Q: What does PBE give for InCu7O4 (C2/m) (+0.5% uniaxial strain along [001])?
A: The atomic volume is 15 Å³/atom.

Q: What does RPBE give for a sheet of InBiSb4Se6Te3 (remark: doubtful)?
A: The E_vac − E_VBM is 5.2 eV.

Task: estimate the r²SCAN result for the scandium copper gallium oxide ScCu2GaO4 (P-3m1, no. 164) (+1.6% uniaxial strain along [0001]).
Answer: computed band gap 1.3 eV

Task: estimate the MACE-MPA-0 (machine-learned potential) result for the scandium tantalum oxide ScTaO4 (Cmc21, no. 36).
Answer: ΔE_f -3.3 eV per atom

Q: What does GFN1-xTB (tight binding) give for NbMoS2Se2 (Cm, no. 8)?
A: The min. optical phonon freq. at Γ (imag. as negative) is 92.15 cm-1.

Task: estimate the r²SCAN result for KLaHfZrO6 (F-43m, no. 216) (remark: doubtful).
Answer: hole effective mass (harmonic mean over directions) 1.365 m₀

Q: What does PBEsol give for the lithium barium nitride Li4BaN2 (I41/amd, no. 141) (-0.5% biaxial strain in the (110) plane)?
A: The lattice parameter along the a axis is 3.833 angstrom, the unit-cell parameter c is 27.89 angstrom, the ρ_calc is 3.130 g cm⁻³, the average nearest-neighbor distance is 2.088 angstrom, the shortest Li–neighbor distance in the first coordination shell is 1.921 angstrom and the largest Li–ligand distance in the first coordination shell is 2.248 angstrom.

Q: What does PBE give for the strontium lead titanium oxide SrPbTi2O6 (P4/mmm, no. 123)?
A: The atomic volume is 12 Å³/atom.

Task: estimate the HSE06@PBE result for rutile SnO2 (P42/mnm).
Answer: computed band gap 3.0 eV
Experimentally, it has a band gap of 3.59 eV (rutile).

Q: What does r²SCAN give for the niobium chromium selenide Nb2CrSe4 (C2/m, no. 12) (+1% uniaxial strain along [100]) (remark: doubtful)?
A: The DOS within ~0.2 eV of E_F is 0.773 states/eV per atom, the strain energy is 0.747 meV atom⁻¹ and the uniaxial stress (+ tensile, − compressive) is 1.369 GPa.

Q: What does PBEsol give for Pd5AuSn2 (Amm2)?
A: The lattice parameter along the a axis is 4.630 angstrom, the lattice parameter b is 5.723 angstrom, the unit-cell parameter c is 9.701 angstrom, the ρ_calc is 12.49 g cm⁻³, the average nearest-neighbor distance is 2.783 angstrom and the shortest Au–neighbor distance in the first coordination shell is 2.775 angstrom.

Task: estimate the revPBE result for TiCu (P-6m2) (at 5 GPa).
Answer: atomic volume 14 Å³/atom
Measurements on TiCu (P4/mmm) at ambient pressure find a volume of 14.08 Å³/atom (diffraction).

Q: What does PBE give for CuAgAl (Pmmm) (remark: doubtful: it includes the strain energy of another functional's geometry)?
A: The ΔE_f is 0.3 eV per atom.

Q: What does r²SCAN give for a free-standing 2D crystal of tungsten sulfide WS2 (+1.6% biaxial strain in its plane)?
A: The computed minimum direct band gap is 1.714 eV.

Task: estimate the PBE result for CuIn2Al3O8 (Cm) (+0.8% biaxial strain in the (001) plane).
Answer: DOS within ~0.4 eV of E_F 0.114 states/eV per atom, spin polarization around the Fermi energy -23.17 %, largest atomic spin magnetic moment 0.095 μ_B, strain energy 0.976 meV atom⁻¹ and average in-plane stress (tensile positive) 1.914 GPa

Task: estimate the MACE-MPA-0 (machine-learned potential) result for Al4AsPO3 (P-6m2, no. 187).
Answer: atomic volume 14 Å³/atom